Within r²SCAN, tetragonal TiNbCuAl$_{5}$ in P4/mmm, no. 123 is found to have a ΔE$_{f}$ of -0.30 eV atom⁻¹. tetragonal rubidium tetrafluorozincate (Rb$_{2}$ZnF$_{4}$) in I4/mmm, no. 139 (keeping the Rb$_{2}$CdF$_{4}$ lattice) was studied in MACE-MPA-0 (machine-learned potential) (remark: without LO-TO splitting), where its highest-frequency Γ mode without LO–TO splitting equals 386 cm^-1. Within GGA-PBEsol, Mo4ZnGeC2 in P-6m2 is found to have an average DOS within approximately ±0.2 eV of the Fermi level of 0.481 states/eV per atom, a VRH shear modulus G of 109.3 GPa, an E$_{VRH}$ of 279.9 GPa, an elastic stiffness constant C$_{11}$ of 346.6 GPa, an elastic stiffness constant C$_{12}$ of 114.5 GPa and an elastic stiffness constant C$_{13}$ of 170.9 GPa. Within HISS+SOC, Ge5SSeTe3 in Cm (-1% biaxial strain in the (001) plane) is found to have a theoretical band-gap energy of 0.65 eV. Within SevenNet-0 (machine-learned potential), monoclinic BeCu$_{2}$SnSe$_{2}$S$_{2}$ in C2, no. 5 is found to have a ΔE$_{f}$ of -0.47 eV atom⁻¹. SnNbGe2 in Pmc21 was studied in GGA-PBEsol (remark: without LO-TO splitting), where its highest-frequency Γ mode without LO–TO splitting equals 261 cm^-1. CsInF2Cl2 in P4/mmm was studied in RS-DDH, where its theoretical minimum direct band gap equals 6.717 eV and its median photon energy hν for optical transitions equals 13.99 eV. cubic ScTiMn$_{4}$ in F$\bar{4}$3m, no. 216 (-3% isotropic strain within the (111) plane) was studied in PET-OMat-S (machine-learned potential), where its lowest ω$_{opt}$(Γ) (< 0 if imaginary) equals 170.1 cm^-1. SrPb3O4 in I4mm was studied in r²SCAN, where its theoretical band-gap energy equals 2.30 eV. Within GGA-PBEsol, Ca3Ag2Zn2P4 in P-3m1 is found to have a bulk modulus B of 71 GPa. hexagonal CsLiS in P$\bar{6}$m2, no. 187 was studied in GGA-PBEsol, where its m$_{e}$* equals 0.33 m_0. infinite-layer CaCuO$_{2}$ (-1% uniaxial strain parallel to [100]) was studied in rev-vdW-DF2, where its atomic volume equals 11.9 Å3/atom. Within MACE-MPA-0 (machine-learned potential), monoclinic Li$_{2}$HgSiS$_{3}$Se in Cm, no. 8 is found to have an atomic volume of 22.0 Å3/atom. Within r²SCAN, BaSr2NiSi2O8 in P-3m1 (remark: doubtful) is found to have a m$_{e}$* of 4.30 m_0. Within PBEsol+DMFT, monoclinic Mg$_{2}$Rh in C2/m, no. 12 is found to have a long-time d-shell moment in the paramagnet (maximum over sites) of 0.003 μ_B, an instantaneous d-shell moment (maximum over sites) of 0.928 μ_B and a quasiparticle mass enhancement of 1.040. orthorhombic SnGe$_{3}$Si$_{6}$ in Imm2, no. 44 (-3% isotropic strain within the (100) plane) was studied in r²SCAN, where its maximum distance from Ge to its first-shell neighbors equals 2.551 angstrom and its (100) out-of-plane strain equals 1.859 %. monoclinic zirconium titanate (ZrTiO$_{4}$) in C2, no. 5 (-3% isotropic strain within the (001) plane) was studied in GGA-PBEsol (remark: without LO-TO splitting), where its highest-frequency Γ mode without LO–TO splitting equals 702 cm^-1. In experiments on unstrained ZrTiO4 (zirconium titanate, Zr/Ti disordered, Pbcn), the highest zone-centre phonon is 790 cm⁻¹ (powder, Raman spectroscopy). Within GGA-PBEsol, tetragonal MgZrRh in P4/nmm, no. 129 is found to have an average DOS within approximately ±0.2 eV of the Fermi level of 0.546 states/eV per atom, a VRH shear modulus G of 55.16 GPa, an E$_{VRH}$ of 137.2 GPa, an elastic stiffness constant C$_{11}$ of 179.2 GPa, an elastic stiffness constant C$_{12}$ of 80.16 GPa and an elastic stiffness constant C$_{13}$ of 58.04 GPa. TaW7 in P4/mmm was studied in DFT-LDA (remark: doubtful), where its average DOS within approximately ±0.2 eV of the Fermi level equals 0.373 states/eV per atom. Within rev-vdW-DF2, K2AgIrH6 in P-3m1 is found to have a lowest ω$_{opt}$(Γ) (< 0 if imaginary) of 24.27 cm^-1. Hf2IrAg in P4/mmm was studied in HSE (remark: without LO-TO splitting), where its highest-frequency Γ mode without LO–TO splitting equals 178 cm^-1. Within r²SCAN+SOC, Mg3Hg3S4Se2 in P4mm is found to have an average DOS within approximately ±0.4 eV of the Fermi level of 0.203 states/eV per atom. Au2Cu2Sn in I4mm was studied in GGA-PBEsol (remark: without LO-TO splitting), where its highest-frequency Γ mode without LO–TO splitting equals 161 cm^-1. cubic NbMn$_{4}$Mg in F$\bar{4}$3m, no. 216 was studied in HSE (remark: without LO-TO splitting), where its highest-frequency Γ mode without LO–TO splitting equals 375 cm^-1.